Calculated properties

r²SCAN predicts that fluorite-type PtSn2 in Fm-3m has a volume of 23 Å³ per atom. As measured, it has a volume of 22.25 Å³/atom (diffraction).
N12 gives ScZrIn in I4mm a volume of 22 Å³ per atom.
SCAN+rVV10 gives ordered Sn0.75Ge0.25 in Fm-3m a volume of 24 Å³ per atom.
HSE gives intermetallic NbRuMo4 in Cmm2 a volume of 16 Å³ per atom.
GGA-PBEsol predicts that zirconium orthogermanate (ZrGeO4) in Cmmm (uniaxial [100] strain of -1.5%) has a volume of 11 Å³ per atom. Experimentally, unstrained ZrGeO4 (I41/a) has a volume of 10.41 Å³/atom (diffraction).
r²SCAN predicts that Sr2Pt3Ge in R-3m has a volume of 20 Å³ per atom.
GGA-PBEsol gives Cu3C (copper carbide) in P6322 a volume of 11 Å³ per atom.
rVV10 predicts that H2Cd2O3 in P-3m1 has a volume of 11 Å³ per atom.
BEEF-vdW gives MgYNO in Pmc21 a volume of 15 Å³ per atom.
optB88-vdW gives intermetallic NbMo5PtAg in Pmm2 a volume of 16 Å³ per atom.
SevenNet-0 (machine-learned potential) predicts that ordered GaP0.6Sb0.4 in R3m (uniaxial [11-20] strain of +0.8%) has a volume of 24 Å³ per atom.
DFT-LDA gives intermetallic Zn2Sn in Fm-3m a volume of 20 Å³ per atom.